Computed values

| formula | symmetry | case | functional | result | experimental value |
|---|---|---|---|---|---|
| wurtzite CdTe | P63mc | - | DFT (LDA) | mean electron mass 0.06 m_e | CdTe (phase not stated): electron mass 0.096 m_e (conduction band minimum at k=0) |
| cooperite (PtS) | - | -1.5% uniaxial strain along [001] | DFT (LDA) | calculated smallest direct gap 0.584 eV | unstrained PtS (P42/mmc): optical gap 0.8 eV (300 K, direct) |
| antifluorite Rb<sub>2</sub>S | Fm-3m, no. 225 | at 8 GPa | hybrid DFT (HSE06) | calculated band gap 3.65 eV | - |
| tetragonal CsO<sub>2</sub> | - | - | DFT-PBEsol | density of states within about 0.2 eV of the Fermi level 2.098 states/eV per atom; mean Fermi velocity 0.981 10⁵ m/s; elastic constant C11 32.47 GPa; elastic constant C12 25.62 GPa; elastic constant C13 5.43 GPa; elastic constant C33 69.00 GPa | - |
| rock-salt HfC | Fm-3m, no. 225 | +3% shear strain between [001] and [110] | DFT (r2SCAN) | calculated band gap 0.00 eV | - |
| Cu3Au-type Ir<sub>3</sub>Nb | - | - | DFT-PBEsol | density 19.00 g/cm³; mean distance to the nearest neighbour 2.745 Å; lattice constant a 3.883 Å; mean distance from the Ir site to its 12 nearest neighbours 2.745 Å | density 18.8 g/cm³ (L12), a = 3.893 Å (diffraction) |
| rock-salt NbC | Fm-3m, no. 225 | at 7.5 GPa | DFT-PBEsol | density of states within about 0.2 eV of the Fermi level 0.352 states/eV per atom; mean Fermi velocity 8.318 10⁵ m/s; Drude plasma energy (mean over directions) 7.706 eV; resistivity times mean free path, ρλ (mean over directions) 6.961 10⁻¹⁶ Ω m² | - |
| C | R-3m, no. 166 | -4.5% biaxial strain in the (0001) plane, other dimensions held | rev-vdW-DF2 | calculated band gap 0.00 eV | unstrained C (phase not stated): band gap 5.5 eV (293 K, insulating carbon) |
| ordered Sn<sub>0.25</sub>Si<sub>0.75</sub> | P3m1, no. 156 | on the lattice of GeSi3 | DFT-PBEsol | mean distance to the nearest neighbour 2.325 Å; mean distance from the Sn site to its 4 nearest neighbours 2.452 Å | - |
| TiWCuAl | F-43m | - | DFT (LDA) | energy of formation 0.09 eV/atom | - |
| ordered Cd<sub>0.5</sub>Zn<sub>0.5</sub>S | P-4m2, no. 115 | - | Stillinger-Weber (force field) | volume 22.2 Å³/atom | - |
| CsCl-type LiAg | Pm-3m | - | PET-OMAD-S (machine-learned potential) | volume 15.0 Å³/atom | volume 15.90 Å³/atom (diffraction) |